DFT results

TaPd5 in Cmmm, +1.6% biaxial strain in the (010) plane by HSE06 → calculated band gap 0.00 eV
Pb2Sn2CdTe5 in P3m1, no. 156 by BLYP → calculated band gap 0.96 eV
cadmium gallium selenide in P-42m, no. 111 by HSE06 → calculated band gap 1.93 eV [measured: CdGa2Se4 (I-4): band gap 2.43 eV (single crystal, photoelectric measurements)]
tetragonal strontium dicarbide by SCAN0 → calculated band gap 3.92 eV
TiSnS2Se2 in Pm, no. 6 by HISS (remark: doubtful) → calculated band gap 0.25 eV
Na2MnGeS4 in I-4 by HSE06 → calculated band gap 3.40 eV
Ba2CdO3 in Immm by HSE06 → calculated band gap 3.10 eV
rock-salt SrSe in Fm-3m by r2SCAN+D3(BJ) → calculated band gap 2.65 eV [measured: band gap 3.81 eV (single crystal, optical spectra)]
IrBiS in P213, no. 198 by DD-r2SCANH → calculated band gap 1.24 eV
Mg2AgAlS4 in I-42m, no. 121 by TPSSh → calculated band gap 3.27 eV
MgZn5S3Se3 in P3m1, no. 156, (0001)-plane biaxial strain: +1.2% by r2SCAN → calculated band gap 2.21 eV
MgCdSeS in Pmm2 by r2SCAN0 → calculated band gap 2.66 eV
cinnabar cadmium telluride, (10-10)-plane biaxial strain: +1.2% by LDA → calculated band gap 0.00 eV [measured: unstrained CdTe (phase not stated): band gap 1.5 eV (bulk crystal)]
Mg3HgSe2Te2 in R3m, no. 160 by LDA (VWN) → calculated band gap 0.29 eV
ScInO2 in P63/mmc, no. 194 by HSE06 → calculated band gap 0.31 eV
Cs2SI2Cl2Br2 in Fmmm by PBEsol → calculated band gap 0.85 eV